DFT results

According to BEEF-vdW, CaScB4 [P6/mmm] has a mean atomic volume of 11.1 Å³/atom.

According to DFT (LDA), Al5C3N [P6_3mc, No. 186] has a mean atomic volume of 11.1 Å³/atom. Experiment gives it a volume of 11.22 Å³/atom (diffraction).

According to rigid-ion Morse (force field), TiGeO4 [I-4m2, No. 119] (-3.6% biaxial strain in the (110) plane) has a mean atomic volume of 10.3 Å³/atom.

At the mBEEF level, ScCdPd4 [F-43m] shows a mean atomic volume of 16.8 Å³/atom.